Within vdW-DF-cx, cubic perovskite PbCsI3 is found to have an electron effective mass m* of 0.15 mₑ.
Within HSE06, rutile WO2 in P42/mnm (on the lattice of IrO2) is found to have a calculated energy gap of 0.00 eV.
D023 Al3Hf in #139 was studied in PET-OMat-S (machine-learned potential), where its mean atomic volume equals 17.2 Å^3/atom.
MoSiC2 in #115 (+3% (001) biaxial strain) was studied in PBE, where its perpendicular strain ε⊥ along the (001) normal equals -2.761 %.
Within PBEsol, a sheet of VS2 is found to have a WF of 5.99 eV.
Within PBEsol, ZnMn2S3 in #71 (uniaxially strained by +3% along [001]) (remark: not the ground state) is found to have a mean atomic volume of 15.8 Å^3/atom.
Pb4NiCr3 in #164 was studied in r²SCAN, where its total magnetic moment per atom equals 1.39 μ_B/atom.
GaScN2 in #166 was studied in PBEsol, where its static dielectric constant equals 46.1.
A sheet of C was studied in r²SCAN, where its WF equals 4.27 eV.
1T-TaSe2 in P-3m1 (+2% biaxial strain in the (0001) plane) was studied in rev-vdW-DF2, where its calculated energy gap equals 0.00 eV. As measured, unstrained TaSe2 (P63/mmc) has a band gap of 0 eV (a metal, no gap).
Within rSCAN, a 2D form of ZnCdBr4 (lattice parameters set to CdZnCl4 values) is found to have an IP of 7.14 eV.
Within PBEsol, CuAu-ordered InAgSe2 (+3% (110) biaxial strain) (remark: without LO-TO splitting) is found to have a top zone-centre optical mode of 205 cm^-1. As measured, unstrained InAgSe2 (I-42d) has a highest zone-centre phonon of 219 cm⁻¹ (single crystal, polarised far-infrared reflectivity at room temperature).
Within r²SCAN, cubic PbTiO3 in Pm-3m (started as Pm-3m) is found to have a unit-cell edge length a of 3.940 Å, a ρ_calc of 8.230 g/cc, a ⟨dNN⟩ of 2.133 Å and a shortest Pb nearest-neighbor distance of 2.786 Å. As measured, it has a = 3.964 Å (cubic perovskite, cubic phase). As measured, PbTiO3 (P4mm) has a density of 7.9 g/cm³ (single crystal).
Within PBE, NbHfO4 in #59 (+1.5% (001) biaxial strain, out-of-plane dimension fixed) is found to have a ⟨dNN⟩ of 2.062 Å, a minimum first-shell distance around O of 2.050 Å and a longest O–X distance (X = first-shell neighbor) of 2.077 Å.
Within CHGNet 0.3.0 (machine-learned potential), SnBaO2S in #123 is found to have a lowest q = 0 optical phonon frequency ν_opt (minus sign if imaginary) of -166.9 cm^-1.
Within r²SCAN, TiSiO4 in #216 (at 5 GPa) is found to have a mean atomic volume of 19.7 Å^3/atom.
Within RPBE, HfN in #187 is found to have an E_f of -1.36 eV/atom. Measurements on HfN (B1, Fm-3m) find a formation enthalpy of -88.2 kcal/mol (298 K).
Al5Ni2IrRu2 in #99 was studied in PBE, where its density of electronic states g(E) within roughly 0.2 eV on either side of the Fermi level equals 0.447 states/eV per atom.
Within PBEsol, Pd4GeSi in C2/m is found to have a density of electronic states g(E) within roughly 0.2 eV on either side of the Fermi level of 0.347 states/eV per atom.
Si2C in #156 (at 4 GPa) was studied in PBEsol, where its density of electronic states g(E) within roughly 0.4 eV on either side of the Fermi level equals 0.151 states/eV per atom.
MgNaAs in #129 was studied in PBEsol (remark: without LO-TO splitting), where its top zone-centre optical mode equals 308 cm^-1.
Within PET-OMat-S (machine-learned potential), TaSiC2 in #186 is found to have a lowest q = 0 optical phonon frequency ν_opt (minus sign if imaginary) of 60.40 cm^-1.
galena (PbS) in #225 was studied in HSE06@PBE, where its calculated energy gap equals 0.81 eV. Experimentally, PbS (Fm-3m) has a band gap of 0.41 eV (powder, diffuse reflectance).
VNb4TiN6 in #25 was studied in LDA, where its density of electronic states g(E) within roughly 0.4 eV on either side of the Fermi level equals 0.533 states/eV per atom.